Calculated properties

## CrAu<sub>2</sub> [I4/mmm], under uniaxial strain of -1.2% in the [001] direction
MACE-MPA-0 (machine-learned potential) results
volume: 17.3 A^3/atom

## Ba<sub>3</sub>NiNb<sub>2</sub>O<sub>9</sub> [P-3m1]
LDA+U results
highest spin magnetic moment among all atomic sites: 1.713 Bohr magnetons
experiment: ordered moment 1.81 μB (for Ni, 2 K, neutron powder diffraction)

## C<sub>4</sub>H<sub>12</sub>F<sub>4</sub>O<sub>2</sub>Se<sub>2</sub>Sn<sub>2</sub> [P-1], at 2 GPa
DD-r2SCANH results
calculated band gap E<sub>g</sub>: 6.02 eV

## CrPt<sub>4</sub> [I4/m], same cell size and shape as CrRh<sub>4</sub>
DFT-r2SCAN results
average distance from each atom to its closest neighbor: 2.653 Å
avg. NN distance at the Pt site (12 neighbors): 2.689 Å

## Fe<sub>5</sub>PtNi<sub>2</sub> [I4/mmm]
HSEsol results
average DOS within approximately ±0.2 eV of the Fermi level: 0.380 states/eV per atom
spin polarization near E<sub>F</sub>: -47.96 %
highest spin magnetic moment among all atomic sites: 3.375 Bohr magnetons

## Cs<sub>2</sub>NaCoC<sub>6</sub>N<sub>6</sub> [Fm-3m], +3.6% equibiaxial strain in (001), other strain components zero
DFT-r2SCAN results
E<sub>strain</sub>: 8.056 meV atom⁻¹
⟨σ<sub>∥</sub>⟩ (tension positive): 1.753 GPa

## NaMg<sub>5</sub> [P6/mmm], same cell size and shape as SrMg<sub>5</sub>
DFT-r2SCAN results
bulk modulus B: 24 GPa

## NdIr2Cd [Pmma]
MACE-MPA-0 (machine-learned potential) results
G<sub>Hill</sub>: 35.62 GPa
E<sub>Hill</sub>: 95.11 GPa
polycrystalline Poisson's ratio ν (Hill average): 0.335
longitudinal wave speed c<sub>L</sub> in a polycrystal: 3.411 km/s
polycrystalline transverse sound velocity: 1.700 km/s
Debye temperature from elastic constants: 203.9 K